With DFT (PBEsol), we obtain for TiO2(B) (C2/m) (+3% biaxial strain in the (001) plane) a volume of 12.3 Å³ per atom. Measurements on unstrained TiO2 (P42/mnm) find a volume of 10.38 Å³/atom (diffraction).
With r2SCAN+D3(BJ), we obtain for Mo2S3Te (Pmn21, No. 31) a mean electron mass of 0.58 electron masses.
Calculations on Mn2Na2AsSb (P4mm, No. 99) with HSEsol yield a calculated band gap of 1.36 eV.
Calculations on CoMnB2 (P21/m, No. 11) with DFT (LDA) (remark: doubtful: it includes the strain energy of another functional's geometry) yield an energy of formation of -0.49 eV per atom.
With PET-OMat-S (machine-learned potential), we obtain for Mg4CdO5 (I-4m2, No. 119) ((001)-plane biaxial strain: -0.8%) a volume of 13.1 Å³ per atom.
With PBE+D3(BJ), we obtain for Hf4S7Se (Pm) an energy of formation of -1.65 eV per atom.
With DFT (PBEsol), we obtain for HfZrTi2O8 (C222) (+0.8% uniaxial strain along [001]) an energy relative to the unstrained cell of 0.329 meV/atom and a uniaxial stress, positive in tension of 1.114 GPa.
Calculations on RhCrLiO4 (Imma, No. 74) with DFT (r2SCAN) yield a net moment of 0.29 μB per atom.